Calculated properties

Compound	Symmetry	Case	Method	Mean atomic volume [Å³/atom]	measured
Zn₂Cu₂MgO₅	R3m, rhombohedral	-	DFT (r2SCAN)	11.6	-
GaPdO₂	R-3m, rhombohedral	-	HSE12	11.2	-
Zn₄CdS₂Te₃	R3m, rhombohedral	(10-10) biaxial strain, ε = -1.6%	Stillinger-Weber (force field)	25.4	-
Zn₂Ru₄HfGe	P4/mmm, tetragonal	-	AM05	14.0	-
Hf2MoPd	Fm-3m	-	DFT-LDA	17.0	-
Ag2ZnGeS4	Pc	-	hybrid DFT (HSE06)	21.9	-
In3Ga2P5	I-4m2	-	DFT (r2SCAN)	23.5	-
GaPd₂Pt	P4/mmm, tetragonal	-	r2SCAN+SOC	14.7	-
ScGe2	Cmcm	+1% biaxial strain in the (001) plane	DFT (PBEsol)	18.0	-
Ca₂Sr₂SiGeO₈	C2, monoclinic	-	HISS	14.3	-
Al₂Ga₃P₃N₂	R3m, rhombohedral	-	r2SCAN+rVV10	16.3	-
CuPt₂Ir	Pmmm, orthorhombic	-	DFT (PBEsol)	14.0	-
Mg2YSi2	P4/mmm	+1.6% biaxial strain in the (001) plane	PET-OMAD-S (machine-learned potential)	20.2	-
GaMg₂AgS₄	I-42m, tetragonal	-	r2SCAN+D4	21.8	-
Mg₂Si₂P₃Sb	C2, monoclinic	-	DFT (PBEsol)	22.6	-
SbGa₃Se₄Te₂	Cm, monoclinic	-	DFT (PBEsol)	28.3	-
Zn₅Hf	Cmmm, orthorhombic	-	HISS	15.8	-
Nb2C	P-3m1	-	MACE-MPA-0 (machine-learned potential)	14.1	-
Na₂SiTeO₆	R3, rhombohedral	-	DFT (PBEsol)	11.5	-
Al₅Ti	C2/m, monoclinic	-	DFT (r2SCAN)	16.0	-
SnMgBa₄	P4/mmm, tetragonal	-	DFT (PBEsol)	45.1	-
sodium gallate (NaGaO₂)	I-42d, tetragonal	(100) biaxial strain, ε = -3%	DFT (r2SCAN)	12.3	unstrained NaGaO2 (Pna21): volume 13.12 Å³/atom (diffraction)
Zn₂Pb₃Se₅	C2/m, monoclinic	-	DFT (PBEsol)	26.6	-
BaSrCa2Sb2O	I4mm	-3.6% biaxial strain in the (001) plane	hybrid DFT (HSE06)	28.0	-